| Compound | Space group | Theory | Result | experiment |
|---|---|---|---|---|
| Y₁₅Bi₄Mg₅AsSe₁₅ | Pmm2 | r2SCAN+rVV10 | bulk modulus 73 GPa | - |
| MnFe₂Co₃ | P3̄m1 | r2SCAN | net magnetic moment 2.3 μB per atom | - |
| LaRh₃B₂ | P6/mmm | r2SCAN | density 9.52 g/cm³; energy above competing phases 20 meV/atom; cohesive energy 6.16 eV/atom; states at Fermi level 0.49 per eV per atom | - |
| 2H-silver gallate | - | r2SCAN+rVV10 | volume 12 Å³ per atom | AgGaO2 (Pna21): volume 13.59 Å³/atom (293 K, diffraction) |
| Co4Be3Al | Im-3m | r2SCAN | shear modulus 137 GPa; Young's modulus 336 GPa | - |
| CuCdSi₃Sb₅ | P1 | r2SCAN+rVV10 | density 5.24 g/cm³; energy above competing phases 143 meV/atom; cohesive energy 3.27 eV/atom | - |
| Ca₄Ti₅N₉ (103̄) | C2/m | r2SCAN | surface energy 1.1 J/m² | - |
| Lu₇BiMo₄O₂₄ (013) | P1 | r2SCAN+U | surface energy 0.8 J/m² | - |